Computed values

Compound & Space group & System & Method & Cell volume per atom [Å³ per atom] & lab value \\
\hline
sibirskite (CaHBO$_{3}$) & - & +1% biaxial strain parallel to (001) & GGA-PBE & 11.0 & unstrained CaHBO3 (P21/c): volume = 10.61 Å³/atom (diffraction) \\
trigonal TaPtS$_{2}$Se$_{2}$ & P-3m1 & +1% biaxial strain parallel to (0001) & PBE+D3(BJ) & 19.9 & - \\
L12 YAl3 & Pm-3m & - & AM05 & 18.7 & - \\
cubic LiCl & Fm-3m & external pressure of 3 GPa & PET-OMat-S+D3(BJ) (machine-learned potential) & 14.8 & LiCl (Fm-3m) at ambient pressure: volume = 17.00 Å³/atom (diffraction) \\